First-principles data

| compound | symmetry | case | lab value | functional | result |
|---|---|---|---|---|---|
| MnCo2 | P-3m1 | +2% uniaxial strain along [1-100], other dimensions held | - | PET-OMat-S (machine-learned potential) | elastic strain energy 4.219 meV/atom; uniaxial stress (tension positive) 5.425 GPa |
| CaN<sub>2</sub> | I4/mmm | - | - | r2SCAN | average DOS within approximately ±0.2 eV of the Fermi level 0.436 states/eV per atom; Fermi-surface average of v<sub>F</sub> 5.553 10⁵ m/s |
| Ta<sub>5</sub>N<sub>6</sub> | P6<sub>3</sub>/mcm | +0.5% uniaxial strain along [11-20] | unstrained Ta5N6 (P63/mcm): a = 5.176, c = 10.353 Å (diffraction) | PBE | a-axis lattice constant 5.219 Å; lattice constant c 10.44 Å; mass density 13.29 g/cm3; average nearest-neighbour interatomic distance 2.154 Å; minimum distance from N to its nearest neighbors 2.140 Å; longest N–neighbour distance in the first coordination sphere 2.210 Å |
| Sc<sub>3</sub>InB<sub>2</sub>N<sub>6</sub> | C2 | - | - | PBEsol | cell volume per atom 12.4 Å3/atom |